Simulation summary

LDA predicts that 3R-TaSe2 (at 2 GPa) has an electronic density of states near the Fermi level (within about 0.2 eV) of 0.806 states/eV per atom and an avg. Fermi velocity vF of 2.776 10⁵ m/s.
PET-OMat-S (machine-learned potential) gives Y2Fe4SnSi3 (Amm2) a lowest ω_opt(Γ) (< 0 if imaginary) of 83.23 1/cm.
LDA gives Zr3S4Se2 (P3m1) a theoretical lowest direct band-gap energy E_dir of 0.951 eV.
AM05 gives ScRhAu2 (P4/mmm) (-3% uniaxial deformation along [110]) a V/N of 16.0 Å³/atom.
rMS-RPBEl gives Mg2SnGeP4 (I-4) (remark: doubtful) an average electron effective mass of 0.20 m0.
PET-MAD-S 1.6 (machine-learned potential) gives L12 Pt3In (remark: without LO-TO splitting) a highest-frequency Γ mode without LO–TO splitting of 178 1/cm.
PET-OMAD-S+D3(BJ) (machine-learned potential) gives BaCaZnBi2 (Cmc2_1) ((001) plane strained biaxially by +1%) a V/N of 30.6 Å³/atom.
PBEsol predicts that MgZnS2 (R3m) ((0001) plane strained biaxially by -3%) has a total energy per atom referenced to zero strain of 16.14 meV/atom and a half-trace of the in-plane stress tensor (compression negative) of -4.026 GPa.
AM05 predicts that TiAg2 (P6/mmm) (remark: doubtful: it includes the strain energy of another functional's geometry) has an E_form of 0.06 eV per atom.
PET-OMat-S (machine-learned potential) predicts that NbWSi (Fmmm) has a V/N of 15.5 Å³/atom.
r²SCAN+SOC predicts that Cu2Te2S (C2/m) ((001) plane strained biaxially by +3%) has an electronic density of states near the Fermi level (within about 0.2 eV) of 0.455 states/eV per atom, a total energy per atom referenced to zero strain of 5.790 meV/atom and a half-trace of the in-plane stress tensor (compression negative) of 1.283 GPa.
r²SCAN gives Cd2CuInSe4 (Cm) an E_form of -0.63 eV per atom.
PBEsol gives GdSbO4 (P2/c) a lowest ω_opt(Γ) (< 0 if imaginary) of 102.8 1/cm.
r²SCAN gives CsAu2Cl2I (P2_1/m) a V/N of 31.9 Å³/atom.
rVV10 gives ZrMoS4 (Pm) ((001) plane strained biaxially by +1.5%) an electronic density of states near the Fermi level (within about 0.2 eV) of 0.700 states/eV per atom, a total energy per atom referenced to zero strain of 5.464 meV/atom and a half-trace of the in-plane stress tensor (compression negative) of 2.780 GPa.
PBEsol+D3 predicts that Ag3SO4F (P-43m) (remark: doubtful: it includes the strain energy of another functional's geometry) has an E_form of -0.87 eV per atom.
PBEsol gives ZnCo2Ga (Fm-3m) a lowest ω_opt(Γ) (< 0 if imaginary) of 219.6 1/cm.
r²SCAN gives Sr2Au4ZnAgAl4 (C2/m) (at 1 GPa) a V/N of 20.7 Å³/atom.
r²SCAN gives KRbLaYTe3S (Pm) an E_form of -1.82 eV per atom.
LDA gives PbSn5Te6 (C2/m) (remark: doubtful: it includes the strain energy of another functional's geometry) an E_form of -0.26 eV per atom.
r²SCAN+SOC gives Co2FeSi (Fm-3m) an electronic density of states near the Fermi level (within about 0.2 eV) of 0.207 states/eV per atom, a maximum local spin moment of 3.092 Bohr magnetons and a largest magnitude of the atomic orbital moment μL of 0.038 Bohr magnetons. In experiments on it, the ordered moment is 2.6 μB (L2_1 full Heusler, for Fe, 300 K, XMCD at L2).
M08-HX predicts that Zn5NiO6 (C2/m) (sheared by +3% between the [100] and [010] axes) has a maximum local spin moment of 1.774 Bohr magnetons.
PBEsol gives Al7In (Fm-3m) a bulk elastic modulus of 73 GPa.
rVV10 predicts that In2PbCl2Br2 (C2/m) has an E_form of -1.09 eV per atom.